First-principles data

LaLuO3 (P3m1) was studied in HSE06@PBE, where its calculated Eg^dir equals 6.069 eV. Experimentally, LaLuO3 (Pnma) has an optical gap of 5.6 eV (at an unstated temperature, on a single crystal).

ordered Sc0.8Al0.2N (C2/m) (biaxially strained by +2% in the (010) plane) was studied in PET-OMat-S (machine-learned potential), where its ΔE vs. the undeformed cell equals 11.86 meV atom⁻¹ and its mean biaxial stress (tension positive) equals 8.455 GPa.